DFT results

PBE0 predicts that ScInS3 [P3m1] has a calculated direct gap E$_{g}$,dir of 3.269 eV.

DFT-PBE predicts that TiCrN2 [P3m1] has a volume per atom of 11.5 A^3/atom.

DFT-PBEsol predicts that the strontium tantalum zinc antimonide SrTaZn$_{4}$Sb$_{4}$ [No. 10] has a volume per atom of 22.3 A^3/atom.

PET-OMAD-S (machine-learned potential) predicts that intermetallic Ag$_{2}$Bi [No. 191] has an enthalpy of formation of 0.13 eV per atom.

DFT-PBEsol gives ordered Ga$_{0.25}$Al$_{0.75}$Sb [No. 38] a volume per atom of 29.2 A^3/atom.

PW91 predicts that the sodium niobium oxide NaNbO$_{3}$ [No. 160] (+1.5% biaxial strain in the (0001) plane) has a strain energy of 4.641 meV per atom and a mean in-plane stress σ$_{∥}$ (positive = tensile) of 3.811 GPa.

DFT-PBE gives CdHgSTe [P2] (+1.5% biaxial strain in the (100) plane) a unit-cell parameter a of 7.696 angstrom, a b lattice parameter of 4.408 angstrom, a c-axis lattice parameter of 10.18 angstrom, a D$_{calc}$ of 6.823 g/cm3, an average nearest-neighbor distance of 2.645 angstrom and a shortest bond length from Cd to its first coordination sphere of 2.539 angstrom.

PET-MAD-S 1.6 (machine-learned potential) predicts that zinc blende TiC [No. 216] has a Hill shear modulus of 43.79 GPa, a VRH Young's modulus of 120.5 GPa, an elastic stiffness coefficient c$_{11}$ of 200.6 GPa, an elastic stiffness coefficient c$_{12}$ of 141.9 GPa and an elastic stiffness coefficient c$_{44}$ of 57.26 GPa. As measured, TiC (Fm-3m) has a shear modulus of 186 GPa (single crystal, 298 K). As measured, TiC (NaCl type, Fm-3m) has a Young's modulus of 451 GPa (298 K).

rSCAN gives a sheet of NiClI a largest local spin magnetic moment μ$_{spin}$ of 1.474 μB.

DFT-PBE gives Pb6SeTe5 [C2/m] (+2.4% biaxial strain in the (100) plane) a longest Te–neighbour distance in the first coordination sphere of 3.346 angstrom.

HSEsol gives the tantalum oxide Ta$_{2}$O$_{5}$ [No. 25] (-2.4% uniaxial strain along [010]) a calculated band gap E$_{g}$ of 3.55 eV. In experiments on unstrained Ta2O5 (phase not stated), the band gap is 4.2 eV (300 K).

DFT-PBEsol predicts that WMoS2Se2 [P3m1] has a calculated direct gap E$_{g}$,dir of 1.462 eV. When WMoS2Se2 (alloy, P63/mmc) is measured, the optical gap is 1.74 eV (nanostructure, UV-Vis absorbance).